DFT results

We ran PET-MAD-S 1.6 (machine-learned potential) on GeHf3Si5 (C2, no. 5) (on the lattice of Ti3Si5Ge) and found that its G_Hill is 122.0 GPa, its Young's modulus (Voigt–Reuss–Hill average) is 307.3 GPa, its polycrystalline Poisson's ratio ν (Hill average) is 0.259, its polycrystalline longitudinal elastic wave velocity vl is 6.205 km/s, its transverse sound velocity vt of the polycrystalline aggregate is 3.537 km/s and its elastic Debye temperature θD is 483.8 K. We ran PET-OMAD-S+D3(BJ) (machine-learned potential) on AlGeS3 (P-31m, no. 162) (on the lattice of InGeS3) and found that its polycrystalline Poisson's ratio ν (Hill average) is 0.229. When CoNi2Si3 (P4/mmm, no. 123) is calculated with WC (remark: doubtful: it includes the strain energy of another functional's geometry), the ΔEf is -0.42 eV atom⁻¹. When C12H4P2Se2 (P-1, no. 2) is calculated with HSE06+D3, the calculated minimum direct energy gap is 1.533 eV. When ordered Sr0.5Ca0.5O (P-3m1, no. 164) (P-3m1 order with 38% unlike pairs) is calculated with HSE06, the ΔEf is -2.74 eV atom⁻¹. We ran HSE06 on AlFeH6Na (P312, no. 149) (-0.75% biaxial strain in the (0001) plane) and found that its calculated E_gap is 3.55 eV. We ran PBEsol+SOC on CoAgCu2 (P2/m) and found that its D(E) averaged from about 0.2 eV below to about 0.2 eV above EF is 0.811 states/eV per atom, its largest single-site spin moment (m_max) is 1.463 Bohr magnetons and its maximum absolute site-resolved orbital moment m_orb is 0.111 Bohr magnetons. We ran HSEsol on Hf2S10SnV2 (P-3m1, no. 164) and found that its calculated E_gap is 0.00 eV. When Zn3CuO4 (P-43m) is calculated with GGA-PBEsol, the ΔEf is -1.17 eV atom⁻¹. We ran rMS-RPBEl on AlCr (Fd-3m, no. 227) (-1.5% biaxial strain in the (110) plane) and found that its total magnetic moment per atom is 0.00 μB per atom. When HfO2 (hafnium dioxide) (Pa-3, no. 205) is calculated with MS2, the volume per atom is 11.2 Å³/atom. Experimentally, HfO2 (P21/c) has a volume of 11.53 Å³/atom (diffraction). We ran HSE06 on As3NaZn4 (R-3m, no. 166) (-0.8% uniaxial strain along [11-20]) and found that its volume per atom is 20.5 Å³/atom. When unstrained As3NaZn4 (R-3m) is measured, the volume is 20.61 Å³/atom (200 K, diffraction). When L10 FeNi (P4/mmm) (at 8 GPa) is calculated with EAM (force field), the lowest ω_opt(Γ) (< 0 if imaginary) is 403.6 cm⁻¹. We ran GGA-PBEsol on Co2Ge2Ni (P4/mbm, no. 127) (at 10 GPa) and found that its volume per atom is 11.3 Å³/atom. When Co4FeZr (F-43m, no. 216) (-3.6% biaxial strain in the (001) plane, other dimensions held) is calculated with GGA-PBEsol, the D(E) averaged from about 0.2 eV below to about 0.2 eV above EF is 1.117 states/eV per atom, the spin polarization P close to the Fermi level is -53.22 %, the largest single-site spin moment (m_max) is 2.682 Bohr magnetons, the magnetocrystalline anisotropy energy (positive for an easy axis) is 0.012 meV atom⁻¹, the MAE density (easy axis if positive) is 0.173 MJ/m³ and the orbital moment m_orb of the most strongly magnetic element is 0.067 Bohr magnetons. We ran WC on CGeZr2 MAX phase and found that its D(E) averaged from about 0.2 eV below to about 0.2 eV above EF is 0.369 states/eV per atom. When CZr3 (P6322, no. 182) is calculated with r2SCAN+rVV10 (remark: doubtful: the average over energy may be far from the value at the Fermi level itself, and can even change the other way), the D(E) averaged from about 0.2 eV below to about 0.2 eV above EF is 0.834 states/eV per atom. We ran HSE06 on SnO2 (stannic oxide) (Fd-3m, no. 227) (-2.4% uniaxial strain along [110]) and found that its mass per unit volume is 5.695 g/cc, its average nearest-neighbor distance is 2.081 Å, its minimum distance from O to its nearest neighbors is 2.074 Å, its longest O–X distance (X = first-shell neighbor) is 2.097 Å and its average transverse strain is 0.554 %. When unstrained SnO2 (cassiterite, P42/mnm) is measured, the density is 6.95 g/cm³ (single crystal). When BaFeMnP2 (I-4m2, no. 119) is calculated with optB88-vdW (remark: doubtful: it includes the strain energy of another functional's geometry), the ΔEf is -0.84 eV atom⁻¹. When ordered ZnS0.25Se0.5Te0.25 (P-4m2, no. 115) is calculated with ωB97X, the calculated minimum direct energy gap is 6.745 eV. We ran r²SCAN on Al3As3BiIn (Amm2, no. 38) and found that its hole conductivity effective mass (directional harmonic mean) is 0.155 m₀. When LuCu2O4 (I41/a) is calculated with N12, the calculated E_gap is 0.00 eV. We ran HSE06+BSE on MoO5Sr2 (C2, no. 5) (on the lattice of Ca2MoO5) and found that its binding energy of the first direct exciton is 1.943 eV, its lowest bright exciton energy is 3.238 eV and its refractive index at 589 nm including excitonic effects is 2.000. We ran CAM-B3LYP on Cl3CsK2 (P-3m1, no. 164) and found that its calculated minimum direct energy gap is 9.197 eV. We ran HSE06+D3(BJ) on N (elemental nitrogen) (P-1, no. 2) (at 3 GPa) and found that its electron band mass is 1.02 m₀. We ran HSE06 on MgFeSn2O6 (R3) and found that its largest single-site spin moment (m_max) is 3.729 Bohr magnetons. When Hg3S2Se (P63mc, no. 186) (at 2 GPa) is calculated with Stillinger-Weber (force field), the volume per atom is 25.3 Å³/atom. When C4H5BrN2O (P-1, no. 2) is calculated with rVV10 (remark: without LO-TO splitting), the maximum zone-center phonon frequency (no LO-TO splitting) is 3489 cm⁻¹. When HO2PbV (P4/mmm, no. 123) is calculated with rSCAN, the largest single-site spin moment (m_max) is 1.696 Bohr magnetons. We ran MACE-MPA-0 (machine-learned potential) on Pd3InSn3Bi (Pmm2) (at 4.5 GPa) and found that its volume per atom is 21.3 Å³/atom. We ran r²SCAN on Co4Ge3Ti (I4/mmm, no. 139) (-1.2% biaxial strain in the (001) plane) and found that its total magnetic moment per atom is 0.48 μB per atom. When AlCrFeRu (F-43m, no. 216) is calculated with MACE-MPA-0 (machine-learned potential), the ΔEf is -0.22 eV atom⁻¹.